Simulation summary

vdW-DF2 gives filled skutterudite Fe4LaSb12 a formation energy from the elements of -0.02 eV per atom. r²SCAN gives the 193Ir Mössbauer effect in IrEu4 (I41/amd, #141) an Ir quadrupole splitting of -2.53 mm/s, an electric field gradient Vzz at Ir of -16.4 ×10²¹ V/m² and a η of the EFG at Ir of 0.00. When RuSe2 (Pa-3) is measured, the band gap is 0.76 eV (single crystal, optical absorption). G0W0@r²SCAN, plus r²SCAN's shift by spin-orbit coupling predicts that ruthenium diselenide (Pa-3, #205) (based on the r2SCAN crystal structure) has a theoretical band gap of 0.73 eV. As measured, Sr2CuInO3S (P4/nmm) has a band gap of 2.29 eV (powder, diffuse reflectance). GW (G0W0@r²SCAN) gives Sr2CuInO3S (P4/nmm) a theoretical band gap of 2.35 eV.